Computed values

Q: What does LDA give for beta-ZrSi (Cmcm) (+2.25% uniaxial strain along [100])?
A: The volume is 17 Å³ per atom.
Measurements on unstrained ZrSi (Cmcm) find a volume of 17.49 Å³/atom (diffraction).

Q: What does GLLB-SC give for AsCl6Ga (R-3, No. 148)?
A: The calculated smallest direct gap is 3.419 eV.

Task: estimate the GW (G₀W₀@HSE06) result for As4Co3IrTi4 (P-43m, No. 215).
Answer: onset of strong absorption (10 per μm) 2.857 eV, reflectance at 589 nm 39.99 %, refractive index at 589 nm 4.440, extinction coefficient at 589 nm 0.001, refractive index at 193 nm 1.887 and extinction coefficient at 193 nm 2.193

Q: What does HSE06 give for BaIrPb (P4/nmm, No. 129)?
A: The volume is 30 Å³ per atom.

Task: estimate the HSE06 result for Ga2Ru3Ta3 (R3m, No. 160).
Answer: formation energy -0.5 eV per atom

Task: estimate the PET-MAD-S 1.6 (machine-learned potential) result for In3Na (Pm-3m, No. 221).
Answer: formation energy -0.2 eV per atom

Task: estimate the r2SCAN result for Pd4AuCuSn2 (Pmmm) (-3% biaxial strain in the (001) plane).
Answer: lattice constant a 3.828 Å, lattice constant b 3.882 Å, lattice constant c 8.535 Å, density 12.09 g/cm³, mean distance to the nearest neighbour 2.731 Å and shortest distance from Sn to its first shell of neighbours 2.736 Å

Q: What does r2SCAN give for NiPt7 (Fm-3m, No. 225) ((111)-layered antiferromagnetic order)?
A: The magnetic moment is 0.0 μB per atom.

Q: What does LDA give for USn3 (Pm-3m) (remark: not the ground state; doubtful: a missing or small moment may come from starting with too little spin, or none)?
A: The magnetic moment is 0.0 μB per atom.

Task: estimate the LDA result for RhCo3 (Imm2).
Answer: formation energy 0.1 eV per atom

Task: estimate the PBEsol result for Fe5Al (C2/m) (no spin).
Answer: volume 11 Å³ per atom

Q: What does r2SCAN give for K6OSe2 (P-3m1)?
A: The hole mass (harmonic mean over directions) is 1.652 m_e and the median energy of the optical transitions is 6.094 eV.

Q: What does AM05 give for Cl5CuLi4 (R3m, No. 160) (remark: doubtful: it includes the strain energy of another functional's geometry)?
A: The formation energy is -1.5 eV per atom.

Task: estimate the r2SCAN result for nickel nitride (P6322, No. 182) ((10-10) biaxial strain, ε = +3%).
Answer: lattice constant c 4.369 Å, density 7.987 g/cm³, mean distance to the nearest neighbour 1.868 Å, shortest distance from Ni to its first shell of neighbours 1.868 Å, longest distance from Ni to its first shell of neighbours 1.895 Å and strain normal to the (10-10) plane -2.972 %
In experiments on unstrained Ni3N (P6322), a = 4.594, c = 4.325 Å (powder X-ray diffraction). In experiments on unstrained Ni3N (hexagonal, P6322), the density is 7.66 g/cm³.

Q: What does HSE06 give for AsIn3N2 (I-4m2, No. 119)?
A: The calculated band gap is 0.0 eV.

Task: estimate the PET-OMAD-S (machine-learned potential) result for PtCuAsO (P4/nmm).
Answer: elastic constant C44 7.64 GPa and Poisson's ratio (Hill average) 0.386